DFT results

Task: estimate the DFT (PBE) result for strontium germanate (space group R32) (at 15 GPa) (remark: doubtful).
Answer: hole eff. mass (directional harmonic avg.) 2.061 m0

Task: estimate the r2SCAN+rVV10 result for Th2N2BrCl (space group P21/m) (+1.5% biaxial strain in the (001) plane) (remark: doubtful).
Answer: hole eff. mass (directional harmonic avg.) 1.139 m0

Q: What does GLLB-SC give for HfTi3O8 (space group Cmmm)?
A: The hole eff. mass (directional harmonic avg.) is 2.348 m0.

Q: What does DFT (PBEsol) give for CaMg2Bi2 (space group P-3m1) (+3% uniaxial strain along [0001], other dimensions held)?
A: The hole eff. mass (directional harmonic avg.) is 0.101 m0, the elastic strain energy is 4.624 meV per atom and the longitudinal stress in uniaxial tension (+) or compression (−) is 1.770 GPa.
Experimentally, unstrained CaMg2Bi2 (P-3m1) has a hole mass of 0.46 m_e (single crystal, density-of-states mass from room-temperature Seebeck and Hall data).

Q: What does DFT (PBEsol) give for Cd5S4Se (space group R3m) (+1.6% biaxial strain in the (10-10) plane) (remark: doubtful: the differences between the cells may be largely numerical noise or rounding)?
A: The hole eff. mass (directional harmonic avg.) is 0.279 m0.

Task: estimate the DFT (r2SCAN) result for Ba2InNbO6 (space group P4/mmm) (+3% biaxial strain in the (001) plane, other dimensions held) (remark: doubtful).
Answer: hole eff. mass (directional harmonic avg.) 0.691 m0

Task: estimate the optB86b-vdW result for HgZnSiSe2S2 (space group P-4) (+3% biaxial strain in the (110) plane, other dimensions held).
Answer: hole eff. mass (directional harmonic avg.) 0.627 m0

Task: estimate the TASK result for BaCaTi2O6 (space group Amm2) (-1% biaxial strain in the (001) plane).
Answer: hole eff. mass (directional harmonic avg.) 1.384 m0

Task: estimate the vdW-DF result for an atomically thin sheet of Mg2SiSe6S.
Answer: hole eff. mass (directional harmonic avg.) 0.600 m0

Q: What does revPBE+D3 give for Ga2SeS (space group P63mc) (-0.75% biaxial strain in the (0001) plane)?
A: The hole eff. mass (directional harmonic avg.) is 0.334 m0, the elastic strain energy is 1.126 meV per atom and the average of the two in-plane principal stresses (tension taken as positive) is -0.915 GPa.

Q: What does DFT-LDA give for AgLiTa2O6 (space group Cmmm)?
A: The hole eff. mass (directional harmonic avg.) is 0.872 m0.

Q: What does DFT-LDA give for KLaTiO4 (space group P4/nmm) (+0.8% biaxial strain in the (001) plane) (remark: doubtful)?
A: The hole eff. mass (directional harmonic avg.) is 5.494 m0.

Task: estimate the DFT-LDA result for CaPbTe2 (space group P4/mmm) (+2.4% biaxial strain in the (001) plane, other dimensions held).
Answer: hole eff. mass (directional harmonic avg.) 0.155 m0, elastic strain energy 13.38 meV per atom and average of the two in-plane principal stresses (tension taken as positive) 2.687 GPa

Q: What does DFT (r2SCAN) give for In2GaAlO6 (space group P-6m2) (-1.5% biaxial strain in the (0001) plane) (remark: doubtful)?
A: The hole eff. mass (directional harmonic avg.) is 2.132 m0.

Q: What does PW91 give for Cd4SeTe3 (space group Cm) (+1.2% biaxial strain in the (100) plane)?
A: The hole eff. mass (directional harmonic avg.) is 0.137 m0, the elastic strain energy is 2.082 meV per atom and the average of the two in-plane principal stresses (tension taken as positive) is 0.777 GPa.

Task: estimate the revTPSS result for wurtzite silicon carbide.
Answer: hole eff. mass (directional harmonic avg.) 0.712 m0
Experiment gives SiC (α, hexagonal, P63mc) a hole mass of 1 m_e.

Task: estimate the DFT-LDA result for TlCaLaMoO6 (space group F-43m).
Answer: hole eff. mass (directional harmonic avg.) 1.041 m0

Task: estimate the PBE+U result for GeHf2O6 (space group C222) (remark: doubtful).
Answer: hole eff. mass (directional harmonic avg.) 2.831 m0

Task: estimate the revPBE result for NaYGe2O6 (space group P4/mmm) (at 8 GPa).
Answer: hole eff. mass (directional harmonic avg.) 1.727 m0

Q: What does GLLB-SC give for Sc2AlN3 (space group C2/m) (-4.5% uniaxial strain along [100])?
A: The hole eff. mass (directional harmonic avg.) is 0.482 m0.

Q: What does DFT-LDA give for KSrZrNbO6 (space group F-43m) (remark: doubtful)?
A: The hole eff. mass (directional harmonic avg.) is 1.353 m0.

Task: estimate the DFT (PBE) result for A-lanthanum oxide (-1% uniaxial strain along [0001]) (remark: doubtful).
Answer: hole eff. mass (directional harmonic avg.) 1.984 m0

Task: estimate the DFT (r2SCAN) result for Mg8S7Se (space group P3m1) (+1% uniaxial strain along [0001], other dimensions held).
Answer: hole eff. mass (directional harmonic avg.) 0.748 m0

Task: estimate the DFT (PBE) result for LuInGa2O6 (space group R3).
Answer: hole eff. mass (directional harmonic avg.) 1.971 m0

Task: estimate the DFT (PBE) result for InGaAlP3 (space group P3m1).
Answer: hole eff. mass (directional harmonic avg.) 0.285 m0

Task: estimate the DFT (PBEsol) result for MgCdSn2O6 (space group R3) (+1% biaxial strain in the (0001) plane, other dimensions held).
Answer: hole eff. mass (directional harmonic avg.) 2.235 m0, elastic strain energy 2.702 meV per atom and average of the two in-plane principal stresses (tension taken as positive) 3.911 GPa

Task: estimate the DFT (PBEsol) result for an atomically thin sheet of magnesium bromide.
Answer: hole eff. mass (directional harmonic avg.) 1.265 m0

Q: What does DFT (PBEsol) give for TiSi2O6 (space group C2)?
A: The hole eff. mass (directional harmonic avg.) is 2.731 m0.

Task: estimate the DFT-LDA result for SrSnS2 (space group P21/c).
Answer: hole eff. mass (directional harmonic avg.) 0.216 m0

Q: What does DFT (r2SCAN) give for PbBi2SnO6 (space group R32)?
A: The hole eff. mass (directional harmonic avg.) is 0.372 m0.

Q: What does DFT (PBEsol) give for a sheet of Sn2Ge2Se5S3?
A: The hole eff. mass (directional harmonic avg.) is 0.344 m0.

Q: What does WC give for InGaAl2O6 (space group Cm)?
A: The hole eff. mass (directional harmonic avg.) is 1.001 m0.